1. Ni3Cu3Sn2 (space group Pmm2), uniaxial strain ∥ [001]: +3.6%: PBE N(E) within ~0.2 eV of EF 0.575 states/eV per atom, E_strain 4.371 meV atom⁻¹, uniaxial tensile stress (negative in compression) 2.753 GPa
2. Ag4AsBr (space group R-3m): LDA N(E) within ~0.2 eV of EF 0.172 states/eV per atom
3. Mo3Cr3Si2 (space group R32), uniaxial strain ∥ [0001]: -1.5%: revPBE N(E) within ~0.2 eV of EF 0.635 states/eV per atom
4. NiFe (space group P2/m), +1.5% shear, axes [100] and [010]: PBE N(E) within ~0.2 eV of EF 0.816 states/eV per atom, near-EF spin polarization -60.02 %, largest local magnetic moment (spin contribution) 2.651 Bohr magnetons, E_strain 0.717 meV atom⁻¹, τ 1.330 GPa; vs experiment: unstrained Fe0.5Ni0.5 (alloy, Fm-3m): ordered moment 2.54 μB (single crystal, for Fe, 300 K, disordered, neutron scattering)
5. Cu6GaSn (space group Pmm2), +0.8% equibiaxial strain in (001): WC (remark: doubtful: the k-mesh, or the interpolation on it, may be too coarse) N(E) within ~0.2 eV of EF 0.292 states/eV per atom
6. NbWSe4, sheet, on the lattice of NbWS4: r2SCAN N(E) within ~0.2 eV of EF 0.587 states/eV per atom
7. B2 nickel monoaluminide: PBE N(E) within ~0.2 eV of EF 0.420 states/eV per atom, mean Fermi speed 7.333 10⁵ m/s
8. hcp zinc metal, at p = 5 GPa: SCAN N(E) within ~0.2 eV of EF 0.171 states/eV per atom
9. orthorhombic palladium monogermanide: AM05 N(E) within ~0.2 eV of EF 0.262 states/eV per atom
10. GdAg3B (space group Pm-3m): PBE+U (remark: doubtful) N(E) within ~0.2 eV of EF 0.411 states/eV per atom, near-EF spin polarization 40.41 %
11. CrWN2 (space group P-3m1), uniaxial strain ∥ [0001]: -2%: PBE (remark: doubtful) N(E) within ~0.2 eV of EF 0.642 states/eV per atom, mean Fermi speed 4.501 10⁵ m/s, E_strain 8.131 meV atom⁻¹, uniaxial tensile stress (negative in compression) -13.97 GPa
12. AlTaSe2Te2, sheet, -3% uniaxial strain along a shortest lattice vector: PBE N(E) within ~0.2 eV of EF 0.303 states/eV per atom, uniaxial membrane stress (negative in compression) -0.638 N/m
13. hexagonal Co2Ge (space group P63/mmc), at 8 GPa: r2SCAN N(E) within ~0.2 eV of EF 0.852 states/eV per atom
14. MnAu2 (space group I4/mmm): rSCAN N(E) within ~0.2 eV of EF 0.274 states/eV per atom, mean Fermi speed 9.389 10⁵ m/s, near-EF spin polarization -1.28 %, largest local magnetic moment (spin contribution) 3.939 Bohr magnetons; vs experiment: ordered moment 3.5 μB (for Mn)
15. silver indium ditelluride (space group R-3m): SCAN N(E) within ~0.2 eV of EF 0.503 states/eV per atom, mean Fermi speed 6.472 10⁵ m/s
16. TiNiSi2 (space group P4/mmm), uniaxial strain ∥ [001]: +1.6%: rSCAN N(E) within ~0.2 eV of EF 0.465 states/eV per atom, mean Fermi speed 4.442 10⁵ m/s
17. Eu2MgO3 (space group Immm), -2.4% biaxial strain in (010), no Poisson relaxation: PBEsol N(E) within ~0.2 eV of EF 0.562 states/eV per atom, near-EF spin polarization 87.80 %, largest local magnetic moment (spin contribution) 6.585 Bohr magnetons, E_strain 16.99 meV atom⁻¹, mean biaxial stress (tension positive) -8.554 GPa
18. GaPNSb (space group P3m1): PBE N(E) within ~0.2 eV of EF 0.267 states/eV per atom, mean Fermi speed 11.52 10⁵ m/s
19. HfZrSe2Te2, sheet: AM05 (remark: doubtful) N(E) within ~0.2 eV of EF 0.194 states/eV per atom
20. CSi2 (space group P-3m1), uniaxial strain ∥ [11-20]: +1.5%: PBE N(E) within ~0.2 eV of EF 0.203 states/eV per atom
21. 3R-TaS2 (space group R3m): SCAN N(E) within ~0.2 eV of EF 0.711 states/eV per atom, mean Fermi speed 2.832 10⁵ m/s
22. simple cubic elemental bismuth (space group Pm-3m): vdW-DF N(E) within ~0.2 eV of EF 0.631 states/eV per atom, mean Fermi speed 15.35 10⁵ m/s
23. VGeSi (space group F222), +1.6% equibiaxial strain in (010): revPBE N(E) within ~0.2 eV of EF 0.677 states/eV per atom
24. NbSi3C2Ge2 (space group P3m1): GFN1-xTB (tight binding) N(E) within ~0.2 eV of EF 0.722 states/eV per atom
25. LiRhSc2 (space group Fm-3m): WC N(E) within ~0.2 eV of EF 0.634 states/eV per atom, mean Fermi speed 3.986 10⁵ m/s
26. Au8S (space group F-43m), at 2 GPa: LDA N(E) within ~0.2 eV of EF 0.144 states/eV per atom
27. Fe2Co3Ni3 (space group P-4m2), +0.75% equibiaxial strain in (001): PBEsol N(E) within ~0.2 eV of EF 0.759 states/eV per atom, near-EF spin polarization -50.23 %, largest local magnetic moment (spin contribution) 2.698 Bohr magnetons, E_strain 0.882 meV atom⁻¹, mean biaxial stress (tension positive) 1.929 GPa
28. Ti3Cr2N5 (space group C2/m), +1.6% equibiaxial strain in (010): rVV10 N(E) within ~0.2 eV of EF 0.397 states/eV per atom, near-EF spin polarization -17.06 %, largest local magnetic moment (spin contribution) 2.182 Bohr magnetons
29. titanium monoaluminide (space group P-6m2), -1% equibiaxial strain in (0001): LAK N(E) within ~0.2 eV of EF 1.100 states/eV per atom, mean Fermi speed 3.286 10⁵ m/s, E_strain 2.321 meV atom⁻¹, mean biaxial stress (tension positive) -2.304 GPa
30. ordered Sn0.25Si0.75 (space group R3m), using the GeSi3 cell parameters: LDA N(E) within ~0.2 eV of EF 0.058 states/eV per atom
31. Fe4Co2PtNi (space group C2/m), +1% equibiaxial strain in (001): PBE N(E) within ~0.2 eV of EF 0.915 states/eV per atom, near-EF spin polarization -64.63 %, largest local magnetic moment (spin contribution) 2.673 Bohr magnetons, E_strain 2.872 meV atom⁻¹, mean biaxial stress (tension positive) 3.753 GPa
32. AsNbTe4, sheet: PBEsol N(E) within ~0.2 eV of EF 0.481 states/eV per atom